Simulation summary

wurtzite CuCl (P63mc), +2% uniaxial strain along [1-100], other dimensions held; PBE; avg. NN distance rNN 2.361 Å; shortest bond length from Cu to its first coordination sphere 2.361 Å; longest Cu bond length in the first coordination shell 2.378 Å
PtP2SnSe6 (C2, No. 5), +1% uniaxial strain along [001]; PBE; reciprocal of the direction-averaged inverse hole effective mass 2.102 mₑ
NbSe2 (niobium diselenide), ultrathin sheet, -1.5% biaxial strain in its plane; r2SCAN; D(E) averaged from about 0.2 eV below to about 0.2 eV above EF 0.860 states/eV per atom; elastic strain energy 7.498 meV atom⁻¹; mean normal membrane stress (tension positive) -2.102 N/m
Cs6OCl4 (R-3c, No. 167), +1% uniaxial strain along [0001]; r2SCAN; cell volume per atom 39.3 Å^3/atom; vs experimental value: unstrained Cs6OCl4 (R-3c): volume = 38.18 Å³/atom (diffraction)
NiCu2 (I4/mmm, No. 139); PBE; Fermi-surface average of vF 4.453 10⁵ m/s
manganite (HMnO2), +1.5% shear strain between [100] and [010]; CHGNet 0.3.0 (machine-learned potential); elastic strain energy 0.235 meV atom⁻¹; shear stress τ 0.574 GPa
WSTe (P63mc, No. 186); HSE06@PBE; theoretical band gap 0.87 eV
ordered SrZrSe1.5Te1.5 (Amm2, No. 38); PET-OMat-S (machine-learned potential); E_form -1.27 eV per atom